Calculated properties

When ScZrNi2 [P4/mmm, No. 123] is calculated with r²SCAN, the resistivity times mean free path, ρλ (in the basal plane) is 7.777 10⁻¹⁶ Ω m² and the resistivity times mean free path, ρλ (along c) is 7.982 10⁻¹⁶ Ω m².
We ran PET-MAD-S 1.6+D3(BJ) (machine-learned potential) on rutile MgF2 [P42/mnm] (started as Pnnm) and found that its mean lattice thermal conductivity at 300 K is 22.75 W/(m K), its lattice thermal conductivity across the c axis at 300 K is 18.78 W/(m K), its lattice thermal conductivity along the c axis at 300 K is 30.68 W/(m K) and its mean lattice thermal conductivity at 300 K with a single isotope of each element is 23.11 W/(m K). As measured, it has a thermal conductivity of 14.6 W/(m K) (Kodak Irtran 1), a thermal conductivity of 21 W/(m K) (single crystal, in the basal plane) and a thermal conductivity of 30 W/(m K) (single crystal, along c).
When yttrium disilicide [P6/mmm, No. 191] (shear strain of +3.6% between the [0001] and [1-100] directions) is calculated with r²SCAN, the theoretical band gap is 0.00 eV. Experimentally, unstrained YSi2 (phase not stated) has a band gap of 0 eV (metallic, no gap).
We ran HSE12s on Ti2FeIr2PdAl2 [P-4m2, No. 115] ((001) plane strained biaxially by -2%) and found that its theoretical band gap is 0.00 eV.
When K2CaGeO4 [I-4, No. 82] is calculated with SevenNet-l3i5 (machine-learned potential), the bulk modulus is 42 GPa.
We ran PET-OMat-S (machine-learned potential) on Ba2PI [R-3m] and found that its lowest optical phonon at the zone centre (negative if imaginary) is 48.58 cm⁻¹, its mean lattice thermal conductivity at 300 K is 1.266 W/(m K), its lattice thermal conductivity across the c axis at 300 K is 1.491 W/(m K), its lattice thermal conductivity along the c axis at 300 K is 0.815 W/(m K) and its mean lattice thermal conductivity at 300 K with a single isotope of each element is 1.268 W/(m K).
We ran HSE06 on Ca3GeN3 [R-3, No. 148] and found that its theoretical smallest direct gap is 1.667 eV and its hole mass (harmonic mean over directions) is 1.131 m_e.
When In3YSb2Te6 [Cm] is calculated with PBEsol, the volume is 32.2 Å³/atom.
We ran PBEsol on TiTaPd2Si2 [Amm2] and found that its elastic Debye temperature is 276.2 K.
We ran LDA on SiBiSe3 [P-31m] and found that its lowest optical phonon at the zone centre (negative if imaginary) is 26.86 cm⁻¹.
We ran HSE12 on TiIr2Ga [Fm-3m, No. 225] (lattice fixed to that of MnIr2Ga) (remark: doubtful) and found that its lowest optical phonon at the zone centre (negative if imaginary) is 32.56 cm⁻¹.
When β-vanadium(V) oxide [P21/m, No. 11] ((001) plane strained biaxially by -1.2%) is calculated with LDA, the energy relative to the unstrained cell is 3.039 meV/atom and the mean in-plane stress, positive in tension is -3.781 GPa.
When lead(IV) sulfide [P63mc, No. 186] is calculated with r2SCAN+D3(BJ), the theoretical smallest direct gap is 0.583 eV.
We ran EAM (force field) on W3Ta2Mo7 [Immm, No. 71] and found that its transverse speed of sound in a polycrystal is 2.951 km/s and its elastic Debye temperature is 389.0 K.
We ran HSE06 on InGaAsP [P-4m2, No. 115] (uniaxially strained by -1.5% along [001]) (remark: without LO-TO splitting) and found that its highest zone-center phonon is 351 cm-1.
When Nb4Mn [I4/m] (+3% biaxial strain in the (001) plane, other dimensions held) is calculated with r²SCAN, the lowest optical phonon at the zone centre (negative if imaginary) is 141.0 cm⁻¹.
We ran PBEsol on K4IClBr2 [I-4] and found that its theoretical smallest direct gap is 3.996 eV.
When EuGe2-type barium disilicide (uniaxially strained by -2.4% along [11-20]) is calculated with PBEsol, the density of states within about 0.2 eV of the Fermi level is 0.353 states/eV per atom, the mean Fermi velocity is 5.905 10⁵ m/s, the Drude plasma energy (mean over directions) is 4.016 eV, the resistivity times mean free path, ρλ (mean over directions) is 21.05 10⁻¹⁶ Ω m², the energy relative to the unstrained cell is 4.428 meV/atom and the uniaxial stress, positive in tension is -2.390 GPa.
We ran mTASK on anticotunnite lithium sulphide ((100) plane strained biaxially by -1%) and found that its theoretical smallest direct gap is 6.457 eV.
When BaPAs [P21/m, No. 11] is calculated with HISS, the volume is 27.4 Å³/atom.
We ran DD-RSH-CAM on PbGe2Br6 [C2/m] and found that its theoretical band gap is 3.54 eV.
We ran PBEsol on MgNiO2 [I41/amd] (remark: not the ground state) and found that its bulk modulus is 179 GPa.
When ZrRu4Ga3 [P4/mmm] is calculated with PBEsol, the elastic constant C33 is 331.1 GPa, the elastic constant C44 is 101.3 GPa, the Poisson's ratio (Hill average) is 0.313, the longitudinal speed of sound in a polycrystal is 5.785 km/s, the transverse speed of sound in a polycrystal is 3.019 km/s and the elastic Debye temperature is 415.3 K.
When Sr8IrRu3 [Pm-3m, No. 221] is calculated with PET-OMat-S (machine-learned potential) (remark: doubtful: the cell and its end members may not have kept one structure), the energy of mixing from Sr2Ir and Sr2Ru in the Fm-3m structure is -4.455 meV/atom.
When Hg2Zn2Se3Te [Cm, No. 8] ((001) plane strained biaxially by +2.4%) is calculated with r2SCAN+SOC (remark: doubtful: the gap is so narrow that the bands may be crossed or inverted), the theoretical band gap is 0.04 eV.
We ran HISS on AgSbSn [Pmc21] and found that its theoretical band gap is 0.00 eV.
When mercuric telluride [F-43m, No. 216] ((001) plane strained biaxially by -1.5%) is calculated with BEEF-vdW, the lowest optical phonon at the zone centre (negative if imaginary) is 92.16 cm⁻¹.
When In4Ga2P3As3 [P3m1, No. 156] is calculated with r2SCAN+rVV10 (remark: doubtful: it includes the strain energy of another functional's geometry), the formation energy is -0.36 eV/atom.
We ran HSE06 on MgZnO2 [Pmmn] (+1.5% biaxial strain in the (100) plane) and found that its theoretical smallest direct gap is 4.500 eV. As measured, MgZnO2 (alloy, P63mc) has a band gap of 4.5 eV (film).
We ran AM05 on SrRu2BGe2 [P4/mmm, No. 123] and found that its density of states within about 0.2 eV of the Fermi level is 0.368 states/eV per atom.
We ran r2SCAN+D3(BJ) on Ag2BiGaS4 [I-4, No. 82] (remark: doubtful: it includes the strain energy of another functional's geometry) and found that its formation energy is -0.44 eV/atom.
We ran TPSS on strontium peroxide [P42/mnm, No. 136] (remark: doubtful: it includes the strain energy of another functional's geometry) and found that its energy relative to the C2/c structure is 93.69 meV/atom.